Simulation summary

We ran MS0 on Au3GaAlSb5 (space group R3m) and found that its calculated band-gap energy is 0.00 eV.
When CaCdSe2 (space group R-3m) is calculated with PBEsol on HSE06 bands + spin-orbit coupling, the isotropic average of the electron mobility at T = 300 K is 278.3 cm²/(V s), the basal-plane electron mobility at 300 K is 272.3 cm²/(V s), the electron mobility parallel to c at 300 K is 290.2 cm²/(V s), the μ_p at 300 K (isotropic average) is 26.96 cm²/(V s), the hole mobility within the (001) plane at 300 K is 34.15 cm²/(V s) and the c-axis μ_p at 300 K is 12.59 cm²/(V s).
In experiments on LaNbO4 (monoclinic fergusonite, C2/c), the highest zone-centre phonon is 803.4 cm⁻¹ (powder, 300 K, Raman spectroscopy). We ran r2SCAN on LaNbO4 (space group P2/c) (remark: without LO-TO splitting) and found that its highest phonon wavenumber at q = 0 (without LO–TO splitting) is 788 cm-1.
When Zr4CSb2P (space group P-3m1) is calculated with rVV10, the atomic volume is 20.1 Å³ per atom.
We ran r2SCAN on FrRbK2OBr2 (space group I4mm) and found that its ⟨ε_∞⟩ is 2.721 and its isotropically averaged refractive index n(λ → ∞) is 1.649.
Experimentally, MnNi (P4/mmm) has a volume of 11.89 Å³/atom (diffraction). When MnNi (space group Cmmm) is calculated with PBEsol (remark: doubtful), the atomic volume is 11.1 Å³ per atom.
When Zr4Ti3NbGe4 (space group I-42m) is calculated with PBEsol, the polycrystalline longitudinal sound velocity is 5.710 km s⁻¹, the S-wave velocity of the polycrystalline material is 3.011 km s⁻¹ and the Debye temperature derived from elastic moduli is 384.1 K.
When ZrRhSi (space group Pnma) is calculated with PBEsol, the Debye temperature derived from elastic moduli is 481.2 K.
We ran PBEsol on Hf2TiRh3 (space group P4/mmm) and found that its density of states N(E) averaged over approximately E_F ± 0.2 eV is 0.971 states/eV per atom, its ħω_p,ab is 5.297 eV and its in-plane ρλ product is 7.535 10⁻¹⁶ Ω m².
When ordered Sn0.5Si0.5O2 (space group Pnc2) is calculated with HSE06 (remark: doubtful), the reciprocal of the direction-averaged inverse hole effective mass is 1.812 mₑ.
We ran PBEsol on Zr5TiSn2 (space group I4/mmm) and found that its density of states N(E) averaged over approximately E_F ± 0.4 eV is 1.231 states/eV per atom.
When Ba2SrCu6Al3 (space group C2/m) is calculated with PBEsol, the K_0 is 56 GPa.
We ran r2SCAN on MgPb2Sn2Se5 (space group Imm2) and found that its E_f is -0.69 eV per atom.
We ran r2SCAN on Y2PdAg (space group Fm-3m) and found that its atomic volume is 22.6 Å³ per atom.
We ran HSE06 on ordered Ga0.75Al0.25P (space group P3m1) and found that its calculated direct band gap is 2.340 eV.
When Al4N3P (space group Pm) ((001)-plane biaxial strain: -1.5%) is calculated with HSE06, the calculated band-gap energy is 1.35 eV.
We ran HSE06 on YNi4In (space group F-43m) and found that its atomic volume is 14.2 Å³ per atom.
We ran GW (G0W0@PBE) on Sr4SnTe5 (space group I4/mmm) and found that its calculated direct band gap is 1.224 eV.
We ran PBEsol on NaLiSnF6 (space group P312) and found that its E_f is -2.71 eV per atom.
In experiments on Y3NiAl3Ge2 (P-62m), the volume is 19.31 Å³/atom (diffraction). When Y3NiAl3Ge2 (space group P-62m) is calculated with AM05, the atomic volume is 18.8 Å³ per atom.
We ran optB88-vdW on Hf2SnS3Se3 (space group P3m1) and found that its calculated direct band gap is 1.086 eV.
We ran r2SCAN on Ti5NbN6 (space group P-3m1) and found that its lattice constant a is 3.005 angstrom, its c lattice constant is 14.86 angstrom, its D_calc is 5.946 g/cm3 and its avg. NN distance r_NN is 2.121 angstrom.
We ran GFN1-xTB (tight binding) on B5N4As (space group I-4) and found that its c13 is 170.4 GPa, its c33 is 552.5 GPa, its c44 is 298.3 GPa, its ν_VRH is 0.173, its Vickers hardness (empirical model) is 37.42 GPa and its polycrystalline longitudinal sound velocity is 12.16 km s⁻¹.
We ran HSE06 on Cs4Sn3PbSb4 (space group P3m1) and found that its calculated direct band gap is 0.625 eV.
We ran HSE06+D3 on TiP2O6F2 (space group P-3) and found that its lattice constant a is 5.131 angstrom, its D_calc is 2.823 g/cm3 and its avg. NN distance r_NN is 1.548 angstrom.
When TaNi5 (space group Cmmm) ((001) plane strained biaxially by -2.25%, remaining dimensions unchanged) is calculated with PBEsol, the minimum optical phonon frequency ω_min at the Γ point (imaginary modes negative) is 161.0 cm-1.
When RhAg5 (space group P4/mmm) is calculated with LDA, the calculated band-gap energy is 0.00 eV.
When Sr3As2P (space group P-62m) is calculated with PET-OMAD-S (machine-learned potential), the c44 is 30.26 GPa, the ω_max(Γ) of the simulation cell is 388.0 cm-1, the ν_VRH is 0.258, the polycrystalline longitudinal sound velocity is 4.222 km s⁻¹, the S-wave velocity of the polycrystalline material is 2.412 km s⁻¹ and the Debye temperature derived from elastic moduli is 259.7 K.
When Nb2Pt (space group I4/mcm) ((001)-plane biaxial strain: -0.8%) is calculated with WC, the density of states N(E) averaged over approximately E_F ± 0.2 eV is 0.972 states/eV per atom.
When SrAg2P4 (space group I4/mmm) is calculated with PET-MAD-S 1.6 (machine-learned potential), the K_0 is 61 GPa.
When AuAgBi4 (space group P4/mmm) is calculated with PBEsol, the K_0 is 70 GPa.
We ran PBEsol on Mg3Cd (space group Fm-3m) (remark: without LO-TO splitting) and found that its highest phonon wavenumber at q = 0 (without LO–TO splitting) is 234 cm-1.